First-principles data

r2SCAN run on B2 CoFe finished: magnetic moment = 2.4 μB per atom [experimental value: saturation moment per atom = 2.35 μB (CuZn type, 0 K, ordered state)]
PBE+U run on Pb3CoIrO6 (No. 167) finished: magnetic moment = 0.0 μB per atom
PBEsol run on Co2Ni3Cu3 (No. 99), (110) in-plane biaxial strain of +2%, no out-of-plane cell relaxation (remark: doubtful) finished: magnetic moment = 0.6 μB per atom
PBEsol run on MnAuNiIn (P4/nmm) finished: magnetic moment = 1.0 μB per atom
HSEsol run on Ba2ZnOsO6 (Fm-3m), at 3 GPa finished: magnetic moment = 0.2 μB per atom
r2SCAN run on CaNiV3O8 (No. 166) finished: magnetic moment = 0.4 μB per atom
LDA run on W3VS7Se (No. 156), -2.4% (0001) biaxial strain finished: magnetic moment = 0.0 μB per atom
r2SCAN run on CoNi3 (R-3m) finished: magnetic moment = 1.0 μB per atom [experimental value: CoNi3 (alloy, Fm-3m): saturation moment per atom = 0.9625 μB (magnetic induction)]
LDA run on MnFe2Pt4Pd5 (No. 47) finished: magnetic moment = 1.0 μB per atom
PBEsol run on MnVAsP (No. 156), under 4.5 GPa pressure finished: magnetic moment = 0.4 μB per atom
WC run on Ni3Fe (No. 12) finished: magnetic moment = 1.1 μB per atom [experimental value: Ni3Fe (Cu3Au type, Pm-3m): saturation moment per atom = 1.2 μB (0 K, ordered state)]
PBE run on alpha-sodium iridate finished: magnetic moment = 0.2 μB per atom